DFT results

PBEsol run on PbCdSnS3 (lead cadmium tin sulfide) in No. 156, (0001) plane strained biaxially by +1.5%, remaining dimensions unchanged finished: calculated lowest direct bandgap = 0.374 eV
HSE06 run on MgZnGeO4 in Imma, on the lattice of MgZnSnO4 finished: calculated lowest direct bandgap = 3.549 eV
HSE12 run on HgIn4Sb4S in No. 160, under uniaxial strain of +2% in the [1-100] direction, other dimensions fixed finished: calculated lowest direct bandgap = 0.373 eV, strain energy = 2.359 meV per atom, stress along the uniaxial loading direction (positive for tension) = 1.102 GPa
HSE06 run on Ag2HgGeS3Te in Cm finished: calculated lowest direct bandgap = 0.934 eV, directional harmonic mean hole mass ⟨1/m_h*⟩⁻¹ = 0.723 m₀
evGW@r2SCAN run on dehydroxylated pyrophyllite (Al2Si4O11) in P-1, +2.25% biaxial strain in the (001) plane, other dimensions held finished: calculated lowest direct bandgap = 8.270 eV
HISS run on NaAgAu2Se2 (sodium silver gold selenide) in No. 12 finished: calculated lowest direct bandgap = 2.828 eV
HSE12 run on Mg6ZnO7 in Immm finished: calculated lowest direct bandgap = 6.120 eV
HSE06 run on MgTe (magnesium telluride) in No. 59 finished: calculated lowest direct bandgap = 3.167 eV [experiment: MgTe (F-43m): band gap = 3.67 eV (2 K)]